The (11-20) surface of 2H-CuInO2 (P63/mmc) (6.7 Å film) was studied in PBE, where its mean NN distance equals 1.911 Å, its separation of the film's two opposite outermost atomic planes equals 5.110 Å and its smallest interatomic separation equals 1.831 Å.
Experiment gives InSe (R3m) a band gap of 1.39 eV (nanostructure, 7 layers, 300 K, Photoluminescence). A sheet of monoclinic InSe (C2/m) (3 layers) was studied in PBE+D3, where its theoretical Eg equals 1.34 eV.
Within PBEsol, a (110)-oriented surface of V2N (divanadium nitride) (I4_1/amd) (4.2 Å slab) is found to have an E_vac − EF of 3.76 eV.
Within PBE, a Sb-for-Cd substitution (Sb_{Cd}) (4-fold site) in Cd2AsBr (P3m1) (on 1 of 18 sublattice sites) (remark: doubtful: it includes the strain energy of another functional's geometry) is found to have a substitution energy E_sub of 1.15 eV.